First-principles data

1. hexagonal tungsten bronze-type aluminum fluoride: r2SCAN frequency of the highest polar LO mode 797 cm^-1
2. BeCdGe2P4 in I-4: HSE06 optical dielectric constant 9.62, RI 3.10, optical anisotropy Δn 0.051, reflectance in the transparent region below the gap 0.262, electronic polarizability α_e 28.2 Å³ per formula unit
3. barium bromophosphate in P6_3/m, No. 176, calculated at 300 K: r2SCAN a-axis phonon thermal conductivity κ_ph 0.99 W m⁻¹ K⁻¹, lattice thermal conductivity along the b axis 0.99 W m⁻¹ K⁻¹, κ_ph ∥ c 1.2 W m⁻¹ K⁻¹
4. Zn4BeS5 in I-4m2, No. 119, conduction electrons: r²SCAN + SOC absolute Seebeck coefficient S(T = 300 K) at doping level N = 1e+18 cm⁻³ -310 uV/K, absolute Seebeck coefficient S(T = 300 K) at doping level N = 1e+19 cm⁻³ -134 uV/K, absolute Seebeck coefficient S(T = 300 K) at doping level N = 1e+20 cm⁻³ -37 uV/K
5. CoRh2TiO6 in R3: r²SCAN+U and HSE06 maximum longitudinal piezoelectric stress coefficient 1.40 C/m2, largest longitudinal piezoelectric modulus d 7.1 pC/N, maximum shear piezoelectric coefficient d 13.3 pC/N, magnitude of the hydrostatic piezoelectric coefficient d_h 2.7 pC/N, longitudinal piezoelectric g constant maximised over direction 47.7 mV m/N, largest squared electromechanical coupling coefficient for thickness vibration 4.0 %
6. aluminum arsenide: r2SCAN ε(0) 10 [measured: static permittivity 10.06 (300 K, derived from the measured refractive index)]
7. Ti6C3N2 in C2/m, No. 12: r2SCAN ΔE_f -1.4 eV/atom
8. Au3NbTe2Se2 in Cmm2, No. 35, holes: r²SCAN + SOC (remark: The undoped crystal's own electrons and holes change the coefficient by 10 μV/K or more up to 10¹⁸ per cm³ at 900 K, and the second set's often at heavier doping and lower temperature too. Those values hang on the gap, and on giving electrons and holes the same relaxation time. r2SCAN usually makes a gap too narrow. HSE06 gives these bands a gap of 1.46 eV) highest power factor normalised by the relaxation time at 300 K with a Seebeck coefficient of magnitude no less than 100 microvolts per K 2.4 ×10¹⁰ W/(m K² s), highest power factor normalised by the relaxation time at 600 K with a Seebeck coefficient of magnitude no less than 100 microvolts per K 25 ×10¹⁰ W/(m K² s)
9. KTlCl4 in I41/a, holes: HSE06 + SOC (remark: The holes are so heavy that they may hop rather than move in bands, which the calculation assumes) absolute Seebeck coefficient S(T = 300 K) at doping level N = 1e+18 cm⁻³ 738 uV/K, absolute Seebeck coefficient S(T = 300 K) at doping level N = 1e+19 cm⁻³ 540 uV/K, absolute Seebeck coefficient S(T = 300 K) at doping level N = 1e+20 cm⁻³ 343 uV/K, absolute Seebeck coefficient S(T = 300 K) at doping level N = 1e+21 cm⁻³ 157 uV/K
10. rubidium lithium molybdate in Cc, No. 9, holes: r²SCAN + SOC (remark: The holes are so heavy that they may hop rather than move in bands, which the calculation assumes) absolute Seebeck coefficient S(T = 900 K) at doping level N = 1e+18 cm⁻³ 878 uV/K, absolute Seebeck coefficient S(T = 900 K) at doping level N = 1e+19 cm⁻³ 680 uV/K, absolute Seebeck coefficient S(T = 900 K) at doping level N = 1e+20 cm⁻³ 482 uV/K, absolute Seebeck coefficient S(T = 900 K) at doping level N = 1e+21 cm⁻³ 284 uV/K
11. monazite-type BiPO4 in P21/c: r2SCAN ε(0) 47
12. Cs3Mo2Br9 in P63/mmc: r²SCAN+U+rVV10 mean vibrational wavenumber of the Cs sublattice 52 cm^-1, mean vibrational wavenumber of the Mo sublattice 175 cm^-1, mean vibrational wavenumber of the Br sublattice 106 cm^-1
13. Li4(OH)3Br in P2_1/m, No. 11: r2SCAN volume per atom 12 Å^3/atom [measured: volume 12.19 Å³/atom (diffraction)]
14. Lu2O2(O2) in C2/m, No. 12: r2SCAN average on-site force constant of Lu 266 N/m, average on-site force constant of O 209 N/m
15. AgGaCr2O8 in P-3, No. 147: r2SCAN (remark: has imaginary modes; without LO-TO splitting) highest phonon wavenumber at q = 0 (without LO–TO splitting) 1030 cm^-1
16. Y2BiRuO8 in Cmmm, No. 65: r2SCAN (remark: has imaginary modes) most negative phonon frequency -211 cm^-1
17. antimony trifluoride in Pnma, No. 62: r²SCAN+rVV10 average on-site force constant of Sb 303 N/m, average on-site force constant of F 110 N/m
18. NaCoRuCl6 in C2, No. 5: r²SCAN+U vib. free energy (50 K) 33 meV atom⁻¹, vib. free energy (100 K) 29 meV atom⁻¹, vib. free energy (200 K) 10 meV atom⁻¹, vib. free energy (298 K) -19 meV atom⁻¹, vib. free energy (600 K) -152 meV atom⁻¹, vib. free energy (1000 K) -387 meV atom⁻¹
19. HgP2 in P6_3/mmc, No. 194, conduction electrons: r²SCAN + SOC (remark: The undoped crystal's own electrons and holes change the coefficient by 10 μV/K or more up to 10¹⁹ per cm³ at 600 K and up to 10¹⁹ at 900 K, and the second set's often at heavier doping and lower temperature too. Those values hang on the gap, and on giving electrons and holes the same relaxation time. r2SCAN usually makes a gap too narrow. HSE06 gives these bands a gap of 0.27 eV) absolute Seebeck coefficient S(T = 900 K) at doping level N = 1e+18 cm⁻³ -102 uV/K, absolute Seebeck coefficient S(T = 900 K) at doping level N = 1e+19 cm⁻³ -227 uV/K, absolute Seebeck coefficient S(T = 900 K) at doping level N = 1e+20 cm⁻³ -272 uV/K, absolute Seebeck coefficient S(T = 900 K) at doping level N = 1e+21 cm⁻³ -112 uV/K
20. Ba2Ca2BiPO in I4mm, No. 107: r²SCAN and r²SCAN+rVV10 frequency of the highest polar LO mode 355 cm^-1
21. Ca2ZnP2 in Cmc2_1, No. 36: HSE06 + SOC thermoelectric power of the undoped crystal parallel to the a axis at 900 K -536 uV/K, intrinsic S_bb(900 K) 328 uV/K, undoped thermopower at 900 K with ∇T along c -108 uV/K
22. Ruddlesden-Popper barium orthostannate: r2SCAN rate of change of the top mode's frequency with pressure 12.2 cm-1/GPa, Grüneisen parameter γ_i of the highest-wavenumber mode 2.22, minimum phonon Gruneisen parameter with a low-frequency cutoff of 50 cm-1 0.19, volumetric elastic modulus 110 GPa
23. magnesium fluorosulfate in P-3, No. 147, conduction electrons: HSE06 + SOC absolute Seebeck coefficient S(T = 600 K) at doping level N = 1e+18 cm⁻³ -514 uV/K, absolute Seebeck coefficient S(T = 600 K) at doping level N = 1e+19 cm⁻³ -318 uV/K, absolute Seebeck coefficient S(T = 600 K) at doping level N = 1e+20 cm⁻³ -139 uV/K
24. MnGeO4 in Cmmm: HSE06 optical dielectric constant 5.85, RI 2.42, optical anisotropy Δn 0.366, reflectance in the transparent region below the gap 0.172, electronic polarizability α_e 8.23 Å³ per formula unit